CeIr2B2 (Fddd): theory against experiment

Band gap
- calculated, PBE: 0.00 eV
- calculated, r²SCAN: 0.00 eV
- measured: 0 eV (a metal, no gap)

Volume
- calculated, PBE: 15.07 Å³/atom
- calculated, r²SCAN: 15.06 Å³/atom
- measured: 15.02 Å³/atom (diffraction)